DFT results

Crystal; Space group; Theory; Result; measured
orthorhombic Er2ReC2; Pnma; DFT (r2SCAN); N(EF) with SOC 0.37 per eV per atom; -
hexagonal ScPtP; P-62m; DFT (r2SCAN); average interband dielectric loss factor ε″ over the 800–2500 nm band 23; -
rhombohedral CsCuRu2O8; R-3; r²SCAN+U; density of electronic states at εF 0.34 per eV per atom; -
monoclinic K6OS2; P21/c; r²SCAN+rVV10; "3p-projected electron count per K site in the occupied bands 6.0; K 3p-band center vs. VBM (occupied states) -13.65 eV; 2p-projected electron count per O site in the occupied bands 5.4; O 2p-band center vs. VBM (occupied states) -0.14 eV; 3p-projected electron count per S site in the occupied bands 5.3; S 3p-band center vs. VBM (occupied states) -0.98 eV"; -
tetragonal Ta4Rh5Ir4; I4/m; DFT (r2SCAN); calculated fundamental gap including spin–orbit effects 0.00 eV; -
orthorhombic Ni5B16; Pmma; DFT (r2SCAN); "reflectance (λ = 450 nm) 42 %; reflectance (λ = 550 nm) 45 %; reflectance (λ = 633 nm) 48 %; reflectance (λ = 650 nm) 49 %"; -
Sm-type Ho; -; DFT (r2SCAN); "shear modulus μ 29.5 GPa; Young's modulus 71.9 GPa; Poisson's ratio (μ) 0.22; ρ_calc 8.73 g cm⁻³; B 42.8 GPa; universal anisotropy factor AU 0.21"; "Ho (P63/mmc): shear modulus 26.3 GPa (CRC handbook value), Poisson's ratio 0.23 (polycrystal, 298 K), bulk modulus 39.7 GPa (298 K, isothermal); Ho (hcp, P63/mmc): Young's modulus 67.1 GPa; Ho (hexagonal, P63/mmc): density 8.8 g/cm³ (293 K)"
MnPt7; Fm-3m; DFT (r2SCAN); "shortest Mn–Pt distance 2.78 Å; shortest Pt–Pt bond length 2.78 Å"; -
Ca2Rh3As2; C2/m; DFT (r2SCAN); resistivity–mean free path product along the worst axis 36.9 ×10⁻¹⁶ Ω m²; -
monoclinic BiMgVO5; P21/c; DFT (r2SCAN); "valence-band hole effective mass at an angle of 3° to c 3.0 m₀; effective hole mass parallel to b 3.8 m₀; m* of holes at 3° from the normal to (100) 15 m₀"; -
orthorhombic LaNiZn2; Cmcm; DFT (r2SCAN); "mean La Bader volume 22.2 Å³; mean Ni Bader volume 16.0 Å³; mean Zn Bader volume 17.7 Å³"; -
trigonal GdLuCu2Ge2; P3m1; DFT (r2SCAN); "shortest Cu–Ge distance 2.45 Å; shortest Lu–Cu distance 2.83 Å; shortest Gd–Ge distance 2.97 Å"; -